Simulation summary

[HSE06] CeScSe3 (cerium scandium selenide) (space group Cmcm, No. 63): calculated min. direct gap = 1.49 eV
[r2SCAN] Co3Ga2Ge (cobalt gallium germanide) (space group Cmmm, No. 65): formation enthalpy = -0.10 eV/atom
[r²SCAN+U] Ca2FeO6Sb (space group I4/m, No. 87): absolute value of the spin moment μ_S at the Fe site (SOC included) = 4.00 μ_B
[r²SCAN + SOC] Cl2FLa2N (space group Ibam, No. 72): r2SCAN+SOC band gap = 2.99 eV
[r2SCAN] Y3IrC4 (space group C2/m): imaginary dielectric function ε_2 (interband only) at 3 eV = 9.3, imaginary dielectric function ε_2 (interband only) at 5 eV = 5.6
[r²SCAN+rVV10] C15H9ClO (space group P2_1, No. 4): calculated band gap = 1.77 eV
[r2SCAN] Ta4BSe5 (space group C2/m): PDOS(E_F) of tantalum 5d orbitals per eV per atom of Ta = 0.37, PDOS(E_F) of boron 2p orbitals per eV per atom of B = 0.025, PDOS(E_F) of selenium 4p orbitals per eV per atom of Se = 0.084
[r²SCAN+rVV10 shifted to the HSE06 gap] MgGa2Se4 (magnesium gallium selenide) (space group P-42m, No. 111): n(0) = 2.45, optical permittivity ε_opt = 6.00, index of refraction n for 589 nm light = 2.63, zero-frequency electronic birefringence Δn(0) = 0.011, Δn at 589 nm = 0.028, photon energy hν at the 1 per micron onset of direct absorption = 2.39 eV; vs experiment: MgGa2Se4 (I-4): size of the birefringence = 0.048 (at 546 nm, polarizing microscope with Berek compensator)